Simulation summary

formula  space group  case  theory  remark  result  lab value
Mg3Hg3Zn2O8  #99  -  PBEsol  -  volume per atom 11.7 Å³ per atom  -
MgZn5S2Te4  Cm  -  HISS  -  Voigt–Reuss–Hill shear modulus 26.78 GPa; Hill-averaged Young's modulus 69.39 GPa; highest phonon frequency at q = 0 for the cell used in the calculation 317.1 cm^-1; formation energy referenced to the Imm2 phases of Zn3STe2 and Mg3STe2 -9.240 meV atom⁻¹; isotropic Poisson ratio (VRH) 0.296; aggregate compressional wave velocity VP 4.318 km/s  -
SiGe5  #115  -  HISS  -  theoretical VBM–CBM gap 1.11 eV  -
Ir2RhCo2  #63  -  PET-OMat-S (machine-learned potential)  -  Voigt–Reuss–Hill shear modulus 149.8 GPa; Hill-averaged Young's modulus 367.2 GPa; highest phonon frequency at q = 0 for the cell used in the calculation 245.1 cm^-1; formation energy referenced to the I4/mmm phases of Rh3Co2 and Ir3Co2 -5.689 meV atom⁻¹; isotropic Poisson ratio (VRH) 0.225; aggregate compressional wave velocity VP 5.214 km/s  -
V2Co3  #139  -  PBEsol  without LO-TO splitting  highest phonon wavenumber at q = 0 (without LO–TO splitting) 304 cm^-1  -
Cs2PdBr4  I4/mmm  -  PBEsol  without LO-TO splitting  highest phonon wavenumber at q = 0 (without LO–TO splitting) 253 cm^-1  -
BaIrNiGa  #160  -  LDA  -  volume per atom 21.1 Å³ per atom  -
YPd2Al3  #191  -  TPSS  -  density of states N(E) averaged over approximately EF ± 0.2 eV 0.423 states/eV per atom  -
WCu2Ni  #123  -  r2SCAN  -  lowest zone-centre optic mode frequency (negative when imaginary) 78.22 cm^-1  -
Sn3S2Se4  #164  (0001) biaxial strain, ε = +3%  r²SCAN+D3(BJ)  -  lowest zone-centre optic mode frequency (negative when imaginary) 20.53 cm^-1  -
LiSc2NbO6  #146  -  MACE-MPA-0 (machine-learned potential)  -  lowest zone-centre optic mode frequency (negative when imaginary) 133.3 cm^-1  -
Pd2Au2Sn  #139  lattice fixed to that of Pd2Au2Al  HSE06  -  density of states N(E) averaged over approximately EF ± 0.2 eV 0.269 states/eV per atom  -
Ag2Al  #63  -  LDA  -  theoretical VBM–CBM gap 0.00 eV  -
CsRbAg2Te2  #164  lattice fixed to that of CsKAg2Te2  HSE06  -  mean nearest-neighbor separation 3.133 Å; mean Rb-site bond distance (CN = 12) 3.752 Å  -
cubic perovskite BaFeO3  -  at p = 3 GPa  WC  -  volume per atom 11.7 Å³ per atom  BaFeO3 (R3m) at ambient pressure: volume = 13.08 Å³/atom (293 K, diffraction)
Fr2AgBiBr3Cl3  Fmm2  -  PBEsol  -  E_f -1.30 eV atom⁻¹  -
Gd3Na2InS6  #12  -  r2SCAN  -  directional harmonic mean hole mass ⟨1/mh*⟩⁻¹ 0.857 mₑ; Voigt–Reuss–Hill shear modulus 26.44 GPa; Hill-averaged Young's modulus 66.41 GPa; largest on-site spin moment 7.000 μ_B; isotropic Poisson ratio (VRH) 0.256; aggregate compressional wave velocity VP 4.165 km/s  -
MnGaGe  #129  sheared by +2.25% between the [110] and [001] axes  HSE12s  doubtful; without LO-TO splitting  highest phonon wavenumber at q = 0 (without LO–TO splitting) 238 cm^-1  -
CsAuS3  C2/c  -  r2SCAN  doubtful  effective mass of electrons 1.01 mₑ  -
AgCuCdSnSeS3  #1  (010) biaxial strain, ε = -1.5%  r²SCAN+D3(BJ)-ATM  -  volume per atom 23.0 Å³ per atom  -
Hf2SiGeO8  #119  -  r2SCAN  -  polycrystalline shear wave velocity 3.822 km/s; θD^el 569.8 K  -
Hf4TiS6Se4  P3m1  -0.5% uniaxial strain along [1-100]  HSE06+D3(BJ)  -  volume per atom 21.5 Å³ per atom  -
Al4PSb3  #160  -  r2SCAN  -  ρ_calc 3.863 g/cm³; mean nearest-neighbor separation 2.555 Å; lattice constant a 4.244 Å; mean Al-site bond distance (CN = 4) 2.603 Å  -
Sr2Cu2CdO2Se2  I4/mmm  -  r2SCAN  -  effective mass of electrons 0.17 mₑ  -
chalcopyrite copper indium diselenide  -  +1.6% [110] uniaxial strain  HSE06  -  theoretical VBM–CBM gap 0.74 eV  unstrained CuInSe2 (chalcopyrite, I-42d): band gap = 1.01 eV (300 K)
BaCu4As2  #65  (100) biaxial strain, ε = -1.2%  PET-OMAD-S (machine-learned potential)  -  lowest zone-centre optic mode frequency (negative when imaginary) 25.47 cm^-1  -
CsLiMgS2  #12  -  MACE-MPA-0 (machine-learned potential)  without LO-TO splitting  highest phonon wavenumber at q = 0 (without LO–TO splitting) 386 cm^-1  -
La2NiZn  #160  -  PBEsol  -  θD^el 154.2 K  -
HgSnBiP  I212121  -  PBEsol  -  theoretical VBM–CBM gap 0.00 eV  -
W2TiSi2C5  #160  -  PET-MAD-S 1.6 (machine-learned potential)  -  lowest zone-centre optic mode frequency (negative when imaginary) 59.74 cm^-1  -
Na2RuClBr5  I4mm  -  HSE06  -  E_f -1.03 eV atom⁻¹  -
HfTaF6  Fm-3m  on the lattice of HfVF6  SevenNet-l3i5 (machine-learned potential)  -  lowest zone-centre optic mode frequency (negative when imaginary) -69.28 cm^-1  -